* Sr2PbO4-type dicadmium stannate: SevenNet-l3i5 (machine-learned potential) mean atomic volume 13 Å³/atom [measured: volume 12.51 Å³/atom (diffraction)]